We ran HSE06 on Ag3SO4F [No. 215] (at 8 gigapascals) and found that its unit-cell parameter a is 4.889 angstrom, its ρ is 6.234 g cm⁻³, its nearest-neighbor distance averaged over all atoms is 1.892 angstrom, its minimum distance from O to its nearest neighbors is 1.469 angstrom, its longest O–X distance (X = first-shell neighbor) is 1.469 angstrom and its relative volume variation is -9.617 %.
When CaInSCl [No. 160] is calculated with optPBE-vdW, the lowest zone-center optical phonon frequency (negative if imaginary) is 57.73 cm^-1.
When Sn2Si3 [No. 44] is calculated with SOGGA11, the formation energy is 0.1 eV per atom.
We ran GGA-PBEsol on Ge6Se5Te [No. 12] and found that its lowest zone-center optical phonon frequency (negative if imaginary) is -82.72 cm^-1.
We ran HSE06 on SrHfP2O8 [No. 147] and found that its Debye temperature ΘD from the average sound velocity is 410.4 K.
When HfZrSe10 [Amm2] is calculated with rVV10, the formation energy is -0.6 eV per atom.
We ran HSE06 on SrHgAsH [No. 156] and found that its calculated bandgap is 0.9 eV.
We ran r²SCAN on Ag5AlF8 [No. 12] and found that its volume is 15 Å^3/atom.
When W2CrSe4Te2 [No. 156] (under uniaxial strain of -3.6% in the [0001] direction) is calculated with r2SCAN+rVV10 (remark: not the ground state; doubtful), the E_strained − E_unstrained is 4.721 meV per atom and the applied uniaxial stress (σ > 0 for tension) is -2.095 GPa.
When Pb4SiGe3 [No. 156] (-2.25% equibiaxial strain in (10-10)) is calculated with GGA-PBEsol (remark: without LO-TO splitting), the highest optical phonon frequency at Γ is 336 cm^-1.
We ran SevenNet-0 (machine-learned potential) on Hf2BSe [P63/mmc] and found that its volume is 16 Å^3/atom.
We ran GGA-PBEsol on chalcopyrite CuBS2 (under uniaxial strain of +1% in the [110] direction) and found that its calculated Eg (direct) is 1.564 eV. As measured, unstrained CuBS2 (I-42d) has a band gap of 3.61 eV (powder, UV-Vis diffuse reflectance).
We ran PET-MAD-S 1.6 (machine-learned potential) on Mg2Zn4S5Te [No. 143] and found that its compression modulus is 63 GPa.
We ran TASK on Cd6SeS5 [No. 189] and found that its conduction-band effective mass is 0.29 m_0.
We ran HSE06 on VGaF6 [R-3] (+0.75% biaxial strain in the (0001) plane) and found that its lowest zone-center optical phonon frequency (negative if imaginary) is 92.43 cm^-1.
When 2H-SnS2 (at 1.5 gigapascals) is calculated with N12-SX, the calculated Eg (direct) is 2.837 eV. As measured, SnS2 (CdI2 type (C6), P-3m1) at ambient pressure has a smallest direct gap of 2.88 eV (direct transition, optical absorption).